CeLa2O5 (space group R-3m, no. 166) by DFT-r2SCAN => modulus of rigidity 54 GPa, Young's modulus (Y) 143 GPa
jeppeite (potassium hexatitanate) (space group C2/m, no. 12) by r²SCAN+rVV10 => modulus of rigidity 61 GPa, Young's modulus (Y) 158 GPa; vs lab value: Young's modulus 280 GPa (single crystal, whisker, tensile)
NaVO3 (sodium trioxovanadate(V)) (space group Ama2, no. 40) by DFT-r2SCAN => modulus of rigidity 13.9 GPa, Young's modulus (Y) 34.8 GPa
Ni4LaSrAs2P2 (space group P4/mmm, no. 123) by DFT-r2SCAN => modulus of rigidity 43 GPa, Young's modulus (Y) 109 GPa
Tl6ZrSi2F18 (space group P-31m) by DFT-r2SCAN => modulus of rigidity 10 GPa, Young's modulus (Y) 27 GPa
CaTaN2 (space group R-3m) by DFT-r2SCAN => modulus of rigidity 157.7 GPa, Young's modulus (Y) 380 GPa
BaCo6Ni6B6 (space group R-3m) by DFT-r2SCAN => modulus of rigidity 113.1 GPa, Young's modulus (Y) 283 GPa
SmNbO4 (samarium niobate) (space group P2/c, no. 13) by DFT-r2SCAN => modulus of rigidity 68 GPa, Young's modulus (Y) 178 GPa
weberite-type TaLa3O7 (space group Cmcm, no. 63) by DFT-r2SCAN => modulus of rigidity 72 GPa, Young's modulus (Y) 183 GPa
Rh2O3(II)-type gallium(III) oxide by DFT-r2SCAN => modulus of rigidity 108 GPa, Young's modulus (Y) 281 GPa; vs lab value: Ga2O3 (C2/m): shear modulus 79.9 GPa (single crystal, resonant ultrasound spectroscopy); Ga2O3 (β, C2/m): Young's modulus 228 GPa (298 K, Voigt average of measured single-crystal stiffnesses)
Cs2RbBiF6 (space group P21/c) by DFT-r2SCAN => modulus of rigidity 9 GPa, Young's modulus (Y) 25 GPa
BiTaO4 (bismuth tantalate) (space group Pnna, no. 52) by DFT-r2SCAN => modulus of rigidity 49 GPa, Young's modulus (Y) 126 GPa
inverse Heusler Fe2CoSi (space group F-43m) by DFT-r2SCAN => modulus of rigidity 112 GPa, Young's modulus (Y) 287 GPa
AcTaO4 (space group C2/c) by DFT-r2SCAN => modulus of rigidity 45 GPa, Young's modulus (Y) 118 GPa
Fe2LuB2 (space group I4/mmm, no. 139) by DFT-r2SCAN => modulus of rigidity 99.8 GPa, Young's modulus (Y) 256 GPa
RhPdCuGa (space group F-43m) by DFT-PBEsol => modulus of rigidity 77 GPa, Young's modulus (Y) 205 GPa